DFT results

monoclinic Mg2 Mn1 O6 W1 in #14, alternating spin-up and spin-down (001) planes / PBEsol+U / net magnetization: 0.00 Bohr magnetons per atom
tetragonal Ge1 Rh8 in #139, (110) biaxial strain, ε∥ = +3%, ε⊥ = 0 / r2SCAN meta-GGA (remark: doubtful) / E(ε) − E(0): 38.46 meV atom⁻¹
rhombohedral Al2 C3 W5 in #166 / r2SCAN meta-GGA / formation energy from the elements: 0.08 eV atom⁻¹
Rb2Na2AuBr2Cl in P2/m / HSE06 hybrid DFT / calculated Eg (direct): 3.025 eV
triclinic C7H3ClN2O2 in #2, external pressure of 3 GPa / HSE06+D3(BJ) / electron band mass: 4.31 m₀
triclinic Cl5 Li1 Sn2 in #1, biaxially strained by +1% in the (001) plane / DFT (PBEsol) (remark: doubtful) / electron band mass: 0.69 m₀
monoclinic Rh1 Sn1 Te1 in #14, biaxially strained by +3% in the (010) plane / r2SCANh / calculated Eg (direct): 0.849 eV
monoclinic S5 Ta1 Te1 Zr2 in #8, biaxially strained by +0.5% in the (001) plane / HSE06+D3(BJ) / DOS near EF (about ±0.2 eV): 0.284 states/eV per atom / E(ε) − E(0): 0.504 meV atom⁻¹ / average of the two in-plane principal stresses (tension taken as positive): 0.784 GPa
orthorhombic Co2 Ni3 Si10 in #71 / r2SCAN meta-GGA / maximum first-shell bond length around silicon: 2.676 Å
tetragonal Nb1 Ru3 V1 W1 in #99 / HSE06 hybrid DFT / calculated energy band gap: 0.00 eV
cubic Fe1 Ga1 Mn1 W1 in #216 / MACE-MPA-0 (machine-learned potential) / formation energy from the elements: -0.08 eV atom⁻¹
NiAgIr6 in P4/mmm / PET-OMat-S (machine-learned potential) / minimum optical phonon frequency ω_min at the Γ point (imaginary modes negative): 77.89 cm-1
orthorhombic C6H6 in #61, biaxially strained by +1.5% in the (010) plane / r2SCAN+rVV10 / volume per atom: 9.4 Å³/atom [measured: unstrained C6H6 (Pbca): volume 10.30 Å³/atom (150 K, diffraction)]
Al4SnSiSe2 in I-4 / mBEEF / electron band mass: 0.37 m₀
NiAs-type NbS / MACE-MPA-0 (machine-learned potential) / volume per atom: 15.7 Å³/atom [measured: volume 15.42 Å³/atom (diffraction)]
tetragonal Cu1 Mg1 Ru1 Ta1 in #93 / PET-OMAD-S (machine-learned potential) / formation energy from the elements: -0.11 eV atom⁻¹